First-principles data

formula & space group & case & lab value & theory & result \\
\hline
AlGa$_{4}$N$_{2}$P$_{3}$ & R3m, no. 160 & - & - & r²SCAN & density 4.337 g/cm³; mean distance to the nearest neighbour 2.129 Å; lattice constant a 3.578 Å; lattice constant c 44.23 Å; mean distance from the P site to its 4 nearest neighbours 2.282 Å \\
coesite (SiO2) & C2/c & +2% biaxial strain in the (100) plane & unstrained SiO2 (C2/c): volume = 12.71 Å³/atom (diffraction) & SevenNet-0 (machine-learned potential) & volume 12.2 Å³/atom \\
In$_2$GaAlSe$_4$ & I$\bar{4}$, no. 82 & fixed In$_2$GaAlS$_4$ cell & - & HSE06 & theoretical band gap 1.53 eV \\
Sn$_{2}$SrRb$_{2}$S$_{4}$ & C2/m, no. 12 & - & - & r²SCAN & electron effective mass 0.42 m_e \\
SnTaVS6 & P312 & - & - & LDA & density of states within about 0.4 eV of the Fermi level 0.503 states/eV per atom; spin polarisation near the Fermi level 43.63 %; largest spin moment on one atom 0.852 μB \\
Au3Ag2Zn & Cmmm & -0.5% uniaxial strain along [100] & - & r²SCAN & density of states within about 0.4 eV of the Fermi level 0.261 states/eV per atom; energy relative to the unstrained cell 0.079 meV/atom; uniaxial stress, positive in tension -0.122 GPa \\
SrB$_{6}$ & Pm$\bar{3}$m, no. 221 & -0.75% uniaxial strain parallel to [110] & - & PET-OMat-S (machine-learned potential) & energy relative to the unstrained cell 0.413 meV/atom; uniaxial stress, positive in tension -1.700 GPa \\
Al$_{4}$InP$_{4}$As & I$\bar{4}$, no. 82 & - & - & HSE06 & volume 21.8 Å³/atom \\